Calculated properties

| formula | symmetry | case | method | remark | highest optical phonon frequency at Γ [cm-1] | experiment |
|---|---|---|---|---|---|---|
| monoclinic Sc2S2O6ClF | Pm, No. 6 | - | r2SCAN | without LO-TO splitting | 1045 | - |
| SrMg2Si2O7 | Imm2 | - | PBEsol | without LO-TO splitting | 857 | - |
| tetragonal EuC2 | I4/mmm, No. 139 | (001) in-plane biaxial strain of +2% | PET-OMat-S (machine-learned potential) | without LO-TO splitting | 1756 | unstrained EuC2 (C2/c): highest zone-centre phonon 1837 cm⁻¹ (powder, Raman) |
| cubic Nb2CrMn | Fm-3m, No. 225 | - | PET-OMat-S (machine-learned potential) | without LO-TO splitting | 255 | - |
| tetragonal BSi2As | I-42d, No. 122 | (001) in-plane biaxial strain of +1.5% | PET-MAD-S 1.6+D3(BJ) (machine-learned potential) | without LO-TO splitting | 728 | - |
| trigonal Ca2SF2 | P-3m1, No. 164 | sheared by +3% between the [0001] and [1-100] axes | r2SCAN+D4 | without LO-TO splitting | 336 | - |
| orthorhombic AgCu2AsTe4 | Pmn21, No. 31 | - | r2SCAN | without LO-TO splitting | 199 | - |
| monoclinic La4Se3OAt4 | Cm, No. 8 | - | HSE06+D3(BJ) | without LO-TO splitting | 394 | - |
| tetragonal Ba2Cd2As2O | I4/mmm, No. 139 | cell parameters taken from Ba2Mg2As2O | PBEsol | without LO-TO splitting | 455 | - |
| AgCu2Pt | P-6m2 | - | r2SCAN | without LO-TO splitting | 218 | - |
| monoclinic ZrTiBr8 | P2, No. 3 | - | r2SCAN+D3(BJ)-ATM | without LO-TO splitting | 340 | - |
| rhombohedral CsCl3 | R-3m, No. 166 | - | PBEsol | without LO-TO splitting | 271 | - |
| BaNiCuSi | P63mc | - | PET-OMat-S (machine-learned potential) | without LO-TO splitting | 323 | - |
| S | P3221 | +3.6% shear strain between [1-100] and [11-20] | rVV10 | without LO-TO splitting | 472 | unstrained S (orthorhombic S8, Fddd): highest zone-centre phonon 470 cm⁻¹ (powder, Raman) |
| tetragonal CaCo2SiGa | I4mm, No. 107 | - | PBEsol | without LO-TO splitting | 416 | - |
| Cu2ZnCl4 | P-42m | on the lattice of Cu2ZnBr4 | PET-OMat-S (machine-learned potential) | without LO-TO splitting | 230 | - |
| rhombohedral Al7As3Sb4 | R3m, No. 160 | - | PET-MAD-S 1.6+D3(BJ) (machine-learned potential) | without LO-TO splitting | 376 | - |
| tetragonal MgCdSn2Bi4 | I-4, No. 82 | - | PBEsol | without LO-TO splitting | 229 | - |
| trigonal Ga2B4As3Sb3 | P3m1, No. 156 | (0001) in-plane biaxial strain of -1% | PBEsol | without LO-TO splitting | 651 | - |
| L12 Ni3Ge | Pm-3m, No. 221 | (111) in-plane biaxial strain of -1.5% | HSE06 | without LO-TO splitting | 320 | - |
| tetragonal Sn2CGe | P-4m2, No. 115 | - | PET-OMat-S (machine-learned potential) | without LO-TO splitting | 466 | - |
| rhombohedral NaGeCl3 | R3c, No. 161 | (0001) in-plane biaxial strain of +1.5% | PBEsol | without LO-TO splitting | 291 | - |
| orthorhombic Rb2TlSbO4 | Imm2, No. 44 | - | r2SCAN+D3(BJ)-ATM | without LO-TO splitting | 750 | - |
| Zr2Fe | Cmcm | - | PBEsol | without LO-TO splitting | 243 | - |